Simulation summary

crystal & symmetry & method & result & experiment \\
\hline
rhombohedral Ni$_{10}$Si$_{3}$O$_{16}$ & R$\bar{3}$m, rhombohedral & r2SCAN+U & atomic volume 9.4 Å³/atom & - \\
orthorhombic Sr$_{2}$CuF$_{6}$ & Cmce, orthorhombic & DFT-PBEsol & atomic volume 14.7 Å³/atom & volume = 14.88 Å³/atom (diffraction) \\
orthorhombic KCu$_{2}$NbS$_{4}$ & Pma2, orthorhombic & DFT-r2SCAN & E$_{f}$ -0.99 eV/atom & - \\
LiBC2O4F2 & Cmcm & DFT-r2SCAN & D$_{calc}$ 2.11 g/cm3; formation energy ΔE$_{cp}$ relative to the most competing phases 81 meV/atom; energy of cohesion 5.63 eV/atom & - \\